compound & space group & system & method & remark & result & measured \\
\hline
trigonal Ba$_{24}$Ir(BO$_{3}$)$_{8}$P$_{7}$ & P$\bar{3}$m1 & - & DD-r2SCANH with spin-orbit coupling & - & theoretical band gap 2.41 eV & - \\
NaGdCd10O8S4 & P1 & - & mBJ & - & theoretical band gap in mBJ 2.09 eV & - \\
monoclinic HfNb$_{3}$Se$_{2}$(001) & C2/m & - & r2SCAN+rVV10 & - & work function 3.76 eV & - \\
monoclinic Pd$_{4}$P$_{5}$S$_{3}$ & P2$_{1}$ & - & r²SCAN & - & energy of formation -0.43 eV per atom & - \\
orthorhombic NdWN$_{3}$ & Pca2$_{1}$ & - & r²SCAN & - & density 9.72 g/cm³; energy above competing phases -69 meV/atom & - \\
NaTaPd6 & Pmmn & (001) surface & r²SCAN & - & work function 3.65 eV & - \\
monoclinic Hf$_{4}$AsN$_{4}$Te & P2/c & - & r²SCAN & - & volume 15.7 Å³ per atom & - \\
β-PbO & Pbcm & (100) surface, against: water & band alignment in G0W0 (on r2SCAN's bands) & - & ionisation energy by G0W0 5.83 eV; electron affinity by G0W0 2.72 eV; margin for making hydrogen at pH 7 by G0W0 1.31 eV; margin for making oxygen at pH 7 by G0W0 0.58 eV; limiting margin for splitting neutral water by G0W0 at the most stable face 0.58 eV & - \\
hexagonal TiBeSi & P6$_{3}$/mmc & - & r²SCAN & - & density 3.74 g/cm³; energy above competing phases 35 meV/atom; cohesive energy 4.93 eV/atom; states at Fermi level 0.24 per eV per atom & - \\
tetragonal CdIn$_{2}$GeAs$_{4}$ & I$\bar{4}$2m & - & HSE06 & - & theoretical band gap 0.47 eV & - \\
cubic TiO & Pm$\bar{3}$m & - & r²SCAN & - & energy of formation -2.66 eV per atom & TiO (Fm-3m): formation enthalpy = -2.6864 eV/atom (298 K, nonstoichiometric compound) \\
Fe2CoPt & Fm-3m & - & r²SCAN & - & largest atomic moment 3.23 μB; magnetisation 1.99 T; size of the spin polarisation at Fermi level 75 %; lead of parallel spins over the best other order 145.4 meV per magnetic atom & - \\
hexagonal GeSb$_{4}$Te$_{7}$ & - & - & vdW-DF-cx, with faces that a learned potential relaxed and DFT didn't & - & formation energy of a 5 nm particle, from slabs that a learned potential relaxed and DFT didn't -0.027 eV per atom & - \\
tetragonal K$_{2}$AlF$_{5}$ & P4/mmm & - & a fit to the RPA's screening (on r2SCAN's bands) & - & inverse range of the screening 1.47 Å⁻¹ & - \\
Rb4LiSc2CuP4 & I222 & - & HSE06 & - & theoretical band gap 1.58 eV & - \\
Pt4Zn11Al & P-42m & - & r²SCAN & - & net moment 0.00 μB per atom & - \\
tetragonal MgZr$_{3}$Bi$_{2}$ & P4/nmm & - & r2SCAN+rVV10 & - & volume 23.9 Å³ per atom & - \\
tetragonal CuAu$_{2}$(107) & I4/mmm & - & r²SCAN & - & surface energy 1.04 J/m² & - \\
trigonal Al$_{35}$NbN$_{36}$ & P3m1 & - & r²SCAN & - & volume 10.5 Å³ per atom & - \\
epsilon1-Cu$_{3}$Ge & - & - & the RPA on formation and cohesion (on r2SCAN's orbitals) & - & formation energy by the RPA -0.02 eV per atom; cohesive energy by the RPA 3.43 eV per atom & - \\
trigonal BaSi$_{2}$ & P$\bar{3}$m1 & - & r²SCAN & - & volume 25.5 Å³ per atom & volume = 25.20 Å³/atom (diffraction) \\
orthorhombic Mg$_{7}$Ni$_{3}$O$_{10}$ & Fdd2 & ion: O, by: vacancy, directions: 1 & a learned potential (on structures that it relaxed and DFT didn't) & - & migration barrier for O by vacancies along the easiest path, by a learned potential 0.61 eV & - \\
tetragonal Rb$_{2}$AsI$_{5}$ & I4mm & tellurium substitutional on iodine & r2SCAN+rVV10 & - & room-temperature width of the acceptor's emission band 0.38 eV & - \\
CaMg3ZnO5 & R3m & - & r2SCAN+rVV10 & - & shear modulus 97 GPa; Young's modulus 242 GPa & - \\
RbKNaInCl6 & P21 & - & HSEsol & - & energy of formation -1.76 eV per atom & - \\
monoclinic BaIr$_{3}$O$_{6}$ & C2/m & - & r²SCAN & - & largest atomic moment 0.16 μB; magnetisation 0.08 T; size of the spin polarisation at Fermi level 70 %; lead of parallel spins over the best other order 6 meV per magnetic atom & - \\
tetragonal Zr$_{2}$Ti$_{3}$Si$_{4}$ & P4$_{1}$2$_{1}$2 & - & r²SCAN & - & density 4.99 g/cm³; energy above competing phases -79 meV/atom; cohesive energy 5.86 eV/atom; states at Fermi level 0.58 per eV per atom & - \\
Cu2SiSe3 & Cmc21 & interstitial H & r2SCAN+rVV10, against HSE06's band edges & - & defect's donor level, below the conduction-band bottom 1.24 eV; defect's acceptor level, above the valence-band top 0.50 eV; defect's deepest level, from the nearer band edge 0.50 eV; formation energy of interstitial H⁺ at the valence-band top 1.14 eV & - \\
orthorhombic V$_{3}$C(131) & Cmcm & - & r²SCAN & - & surface energy 3.05 J/m² & - \\
orthorhombic KNb$_{2}$O$_{4}$ & Pmmn & - & r²SCAN & the magnetic order is undecided & net moment 0.04 μB per atom & - \\
orthorhombic As$_{2}$S$_{3}$ & Pmn2$_{1}$ & phosphorus substitutional on sulfur & the study of a defect (r2SCAN+rVV10, against HSE06's band edges) & - & defect's formation energy in mid-gap, under the growth that favours it 2.08 eV & - \\
Co3AlO6 & R3 & - & r²SCAN & - & bulk modulus 272 GPa & - \\